First-principles data

crystal  symmetry  case  theory  remark  volume [Å³ per atom]  measured
Pb2ZrTiO6  P4mm  -  GGA-PBE  -  14.3  -
AgInCuSn  Pm  at 1.5 GPa  GGA-PBEsol  -  19.2  -
WTa2CN2  Amm2  (100) plane strained biaxially by +0.8%  GGA-PBEsol  -  10.7  -
K2ZrWS6  P4/mmm  -  PET-MAD-S 1.6 (machine-learned potential)  -  23.3  -
ScLaBaO4  I4mm  -  GGA-PBE  -  15.7  -
yttrium metaborate  Ibam  -  r2SCAN+SOC  -  9.8  -
YTaAg2Cu8  R3m  -2% biaxial strain in the (0001) plane  GGA-PBE  -  14.2  -
hcp rhenium  P6_3/mmc  -  r²SCAN  -  14.7  volume 14.71 Å³/atom (diffraction)
BaSrYTaO6  F-43m  -  GGA-PBE  -  15.2  -
Heusler AlFe2Mn  Fm-3m  -  GGA-PBEsol  not the ground state  11.0  -
Rh6ScC2Te2  Pm  -  PET-OMAD-S (machine-learned potential)  -  15.1  -
ZrSiGe2  R3m  -  GGA-PBE  -  25.5  -